DFT results

Formula	Space group	Case	Method	Remark	Result	observed
ordered GaP0.2As0.8	No. 119	-	r²SCAN	-	minimum optical phonon frequency ω_min at the Γ point (imaginary modes negative) 65.02 cm^-1	-
KTl3F4	No. 6	-	PBEsol	-	bulk modulus 20 GPa	-
TiNbNi2Zn2	No. 164	-	PBEsol	without LO-TO splitting	highest phonon wavenumber at q = 0 (without LO–TO splitting) 319 cm^-1	-
In2BiP	No. 115	-	r²SCAN	-	Hill-averaged shear modulus GH 22.09 GPa; E_Hill 57.36 GPa; highest Γ-point phonon frequency of the simulation cell 272.8 cm^-1; alloy formation enthalpy from the F-43m parent compounds InP and InBi 85.54 meV per atom; Hill-averaged Poisson ratio 0.298; aggregate compressional wave velocity VP 3.532 km/s	-
quaternary Heusler CrFeCoGa	-	-	PET-OMat-S (machine-learned potential)	-	bulk modulus 148 GPa	-
Cu4SnPbTe6	No. 8	-	LDA	-	volume 28.0 Å^3/atom	-
Ag2CuAsS4	No. 121	-	LDA	-	minimum optical phonon frequency ω_min at the Γ point (imaginary modes negative) 46.64 cm^-1	-
TiTaAl2	No. 65	-	PBEsol	-	formation enthalpy -0.33 eV atom⁻¹	-
ordered In0.5Al0.5TiSb2	No. 160	-	GAM	-	magnetic moment 0.22 μB/atom	-
ordered Ga0.5Al0.5Sb0.75As0.25	No. 25	-	PBEsol	without LO-TO splitting	highest phonon wavenumber at q = 0 (without LO–TO splitting) 341 cm^-1	-
Ag2CdSiSSe3	Cm	+2% biaxial strain in the (001) plane	HSE12	-	calculated band gap Eg 1.73 eV	-
CsKAg2ZrS4	P2	-1.2% biaxial strain in the (010) plane	PET-OMat-S (machine-learned potential)	-	volume 28.6 Å^3/atom	-
LaYRu2Si2	No. 99	-	PBEsol	-	volume 19.8 Å^3/atom	-
Ag2Au	No. 139	-	EAM (force field)	-	minimum optical phonon frequency ω_min at the Γ point (imaginary modes negative) 83.92 cm^-1	-
OsHBr6	C2/m	at 2 GPa	r2SCAN-L	-	magnetic moment 0.00 μB/atom	-
RbBaF3	No. 161	-	PET-MAD-S 1.6 (machine-learned potential)	-	elastic stiffness coefficient c44 12.76 GPa; Hill-averaged Poisson ratio 0.341; aggregate compressional wave velocity VP 3.346 km/s; polycrystalline transverse sound velocity 1.643 km/s; elastic Debye temperature θD 191.8 K	-
Fe2Pt	No. 227	-	PBEsol	-	magnetic moment 1.66 μB/atom	-
LuInP2O8	No. 119	-	PBEsol	doubtful	hole effective mass mh* harmonically averaged over directions 2.859 m0	-
SnSeTe	No. 12	-	PBEsol	without LO-TO splitting	highest phonon wavenumber at q = 0 (without LO–TO splitting) 178 cm^-1	-
CdHgTe2	Pmm2	-	r²SCAN	-	formation enthalpy -0.38 eV atom⁻¹	-
BeZn2Se2Te	No. 156	-	PBEsol	-	minimum optical phonon frequency ω_min at the Γ point (imaginary modes negative) 50.59 cm^-1; ε∞ (isotropic average) 7.475; zero-frequency electronic refractive index (directional average) 2.734	-
YW2B6	P6/mmm	-	r²SCAN	-	ρ_calc 10.04 g/cc; ⟨dNN⟩ 1.972 Å; a-axis lattice constant 5.332 Å; c-axis lattice parameter 3.503 Å; average distance from the W site to its 12 nearest neighbors 2.483 Å	-
ordered Ga0.4Al0.6N	No. 44	-	M06-SX	-	calculated band gap Eg 4.76 eV	Ga0.4Al0.6N (alloy, P63mc): band gap 5.0 eV (film, 10 K, band-edge photoluminescence peak)
InTaO4	Pnc2	-	DD-PBE0	-	calculated minimum direct band gap 5.606 eV	-
BiIn2SbTe6	No. 8	applied [100]–[010] shear of +2.25%	r2SCAN+D3(BJ)	without LO-TO splitting	highest phonon wavenumber at q = 0 (without LO–TO splitting) 169 cm^-1	-
IrRh2Zn	No. 119	-	HSE06	-	D(E) averaged from about 0.2 eV below to about 0.2 eV above EF 0.497 states/eV per atom; average Fermi velocity 4.734 10⁵ m/s	-
Ti8FeRuPd2	No. 139	-	BEEF-vdW	-	calculated band gap Eg 0.00 eV	-
LaSeO3F	No. 2	-	r²SCAN	-	a-axis lattice constant 4.693 Å; unit-cell parameter b 6.799 Å; c-axis lattice parameter 7.404 Å; ρ_calc 4.047 g/cc; ⟨dNN⟩ 1.911 Å; minimum first-shell coordination distance d_min of F 2.340 Å	-
Fe	Fm-3m	-	r²SCAN	doubtful	elastic stiffness coefficient c44 269.8 GPa; Hill-averaged Poisson ratio 0.254; aggregate compressional wave velocity VP 7.761 km/s; polycrystalline transverse sound velocity 4.458 km/s; elastic Debye temperature θD 685.9 K	Fe (Im-3m): longitudinal speed of sound 5920 m/s, or 5.92 km/s (acoustic wave velocities), transverse speed of sound 3.24 km/s (polycrystal, 295 K), Debye temperature 477 K (from elastic constants, low-temperature limit); Fe (bcc, Im-3m): Poisson's ratio 0.3
BeZnSe2	No. 156	-1.5% [0001] uniaxial strain	OFR2	-	volume 19.6 Å^3/atom	-
ordered In0.5Al0.5P0.5Sb0.5	No. 17	lattice parameters set to InAlAsSb values	HSEsol	-	calculated band gap Eg 0.82 eV	-
ZrTiSnSe6	P3m1	-	rVV10	-	D(E) averaged from about 0.2 eV below to about 0.2 eV above EF 0.164 states/eV per atom	-